Calculated properties

| Compound | Space group | Case | measured | Method | Remark | Result |
|---|---|---|---|---|---|---|
| chalcopyrite CuGaSe$_2$ | - | - | volume 21.76 Å³/atom (293 K, diffraction) | PBEsol+U | - | atomic volume 22 Å3/atom |
| LaY$_4$Si$_2$O$_{12}$ | C2/m | - | - | HSE06 | - | calculated band gap 0.0 eV |
| WMoRu$_3$Ag$_3$ | Amm2 | keeping the WMoRu$_3$Ir$_3$ lattice | - | r2SCAN | - | average DOS within approximately ±0.2 eV of the Fermi level 0.606 states/eV per atom |
| SrNiO3 | Pm-3m | - | - | rev-vdW-DF2+SOC | - | calculated band gap 0.0 eV |
| YCoAl$_5$ | P4/mmm | - | - | PBEsol | - | C33 212.6 GPa; C44 70.30 GPa; Hill-averaged Poisson ratio 0.199; speed of sound (longitudinal, polycrystalline) 7.075 km s⁻¹; transverse elastic wave velocity in the polycrystal 4.335 km s⁻¹; Debye temperature (elastic) 555.8 K |
| In$_2$Ga$_2$AlAs$_5$ | I$\bar{4}$m2 | - | - | r2SCAN | - | bulk modulus 67 GPa |
| Mg$_2$HfTiO$_6$ | R3 | -0.75% strain applied along the [0001] axis | - | PBEsol | without LO-TO splitting | maximum zone-center phonon frequency (no LO-TO splitting) 762 cm⁻¹ |
| wurtzite BeO | P63mc | +2% biaxial strain in the (10-10) plane, other dimensions held | unstrained BeO (bromellite, P63mc): highest zone-centre phonon 1097 cm⁻¹ (Raman) | PBEsol | without LO-TO splitting | maximum zone-center phonon frequency (no LO-TO splitting) 845 cm⁻¹ |
| alpha-V$_2$O$_5$ | Pmmn | +3% strain applied along the [010] axis | unstrained V2O5 (Pmmn): band gap 2.24 eV (single crystal) | HSE06 | doubtful: it relaxed to a cell whose proportions differ from the given one's by over 8% | calculated band gap 3.8 eV |
| InGa$_2$AlSb$_4$ | I$\bar{4}$2m | - | - | SevenNet-0 (machine-learned potential) | - | frequency of the lowest Γ-point optical mode (negative values denote imaginary frequencies) 56.28 cm⁻¹ |
| CaMgH$_2$N$_2$ | Pnnm | - | - | HSE06 | - | calculated density 2.776 g/cm3; mean nearest-neighbour (NN) spacing 1.457 Å; unit cell dimension a 5.387 Å; lattice constant b 6.021 Å; lattice parameter c 3.483 Å; mean Mg–neighbor distance (4 nearest neighbors) 2.300 Å |
| Cu$_2$ZnGeTe$_3$S | Cm | +3.6% [010] uniaxial strain, lateral dimensions fixed | - | r²SCAN+rVV10 | - | E(ε) − E(0) 10.21 meV/atom; axial stress under uniaxial loading (tensile positive) 3.568 GPa |
| h-BN | P63/mmc | -1.2% biaxial strain in the (0001) plane | unstrained BN (hexagonal, P63/mmc): band gap 5.97 eV (single crystal) | HSE06 | - | calculated band gap 5.6 eV |
| BaIr2B2 | Fddd | - | - | r²SCAN+SOC | - | enthalpy of formation -0.6 eV per atom |
| SiO$_2$ | Ama2 | - | SiO2 (P3221): volume 12.56 Å³/atom (diffraction) | PET-OMAD-S (machine-learned potential) | - | atomic volume 15 Å3/atom |
| MoTi8 | I4/mmm | - | - | r2SCAN | without LO-TO splitting | maximum zone-center phonon frequency (no LO-TO splitting) 244 cm⁻¹ |